C5H8N4O4 (Cc), at 2 GPa; rVV10; V/N: 8.5 A^3/atom; vs experimental value: C5H8N4O4 (Cc) at ambient pressure: volume 9.37 Å³/atom (100 K, diffraction)